DFT results

crystal	symmetry	case	functional	remark	result	experiment
NiPtCoFe	Pm	-	EAM (force field)	-	average volume per atom 12 Å³ per atom	-
AlZnMn6C2	P4/mmm	-	MACE-MPA-0 (machine-learned potential)	without LO-TO splitting	highest phonon wavenumber at q = 0 (without LO–TO splitting) 611 cm-1	-
Al3Rh	P4/mmm	-	DFT (r2SCAN)	-	average volume per atom 15 Å³ per atom	-
Al2PAs	P-4m2	-	DFT (PBEsol)	-	D_calc 3.065 g/cm^3; average nearest-neighbor distance ⟨d_NN⟩ 2.400 Å; unit-cell parameter a 3.943 Å; c 5.572 Å; Al-site bond length averaged over the 4 nearest neighbours 2.414 Å	-
Cu4SeTe3	P4mm	-	vdW-DF-cx	-	DOS near E_F (about ±0.2 eV) 0.572 states/eV per atom	-
BAlNSb	R3m	at 4 gigapascals	LAK	-	DOS near E_F (about ±0.2 eV) 0.179 states/eV per atom	-
InGa2AlO6	R3	-	DFT (PBE)	-	softest optical mode frequency at q = 0 (negative if unstable) 142.5 cm-1; relative permittivity ε_r (electronic contribution, averaged over directions) 4.309; static refractive index n(0) averaged over directions 2.076; optical anisotropy Δn (n_e − n_o) -0.053	-
SnC3O8	C2	-	DFT (PBEsol)	-	average volume per atom 9 Å³ per atom	-
Na2Ag2Cl3Br	Pmm2	-	DFT (PBE)	-	calculated band gap 2.2 eV	-
CaF2	P42/mnm	-	DFT (PBE)	-	average volume per atom 16 Å³ per atom	CaF2 (Fm-3m): volume 13.58 Å³/atom (diffraction)
Al2MgSe4	-	free-standing 2D crystal	DFT (PBEsol)	-	ionization potential (IP) 4.9 eV	-
Ga5AlSbAs5	Pm	-	GFN1-xTB (tight binding)	without LO-TO splitting	highest phonon wavenumber at q = 0 (without LO–TO splitting) 345 cm-1	-
CrCo2Ge	Fm-3m	at 8 GPa	DFT (PBEsol)	doubtful	magnetization M 1.0 μ_B/atom	-
SnIn2PdAu4	Pmm2	-	PET-OMat-S (machine-learned potential)	without LO-TO splitting	highest phonon wavenumber at q = 0 (without LO–TO splitting) 152 cm-1	-
Co4VTa	F-43m	-	DFT (PBE)	-	DOS near E_F (about ±0.2 eV) 1.756 states/eV per atom; maximum atom-resolved spin moment 0.000 Bohr magnetons; spin polarization near E_F -10.30 %	-
InKBr2	P-3m1	-	rSCAN	doubtful	harmonic average of the effective mass of holes over crystal directions 1.202 mₑ	-
Sn4S3Te	R-3m	-	DFT (LDA)	-	average volume per atom 25 Å³ per atom	-
NbAs	Fm-3m	-	DFT (LDA)	doubtful: the pseudopotential, basis or grid may have caused an error	average volume per atom 18 Å³ per atom	NbAs (I41md): volume 17.39 Å³/atom (diffraction)
NbTaLi2O6	C2	-	DFT (PBE)	doubtful	harmonic average of the effective mass of holes over crystal directions 1.471 mₑ	-
Pb4TeSe3	Pm-3m	-3.6% uniaxial strain along [111]	DFT (PBE)	-	E_strain 5.726 meV/atom; uniaxial stress σ (positive in tension) -1.468 GPa	-
TaLa2KO6	P4mm	-	MACE-MPA-0 (machine-learned potential)	-	softest optical mode frequency at q = 0 (negative if unstable) -111.8 cm-1	-
SnCd7	P4/mmm	-	DFT (LDA)	without LO-TO splitting	highest phonon wavenumber at q = 0 (without LO–TO splitting) 145 cm-1	-
VOCl	-	free-standing 2D crystal, ε_biax = -2% in plane	DFT (PBEsol)	-	WF 5.1 eV	-
Sc3GaO6	R3	-	SevenNet-l3i5 (machine-learned potential)	-	E_f -3.1 eV atom⁻¹	-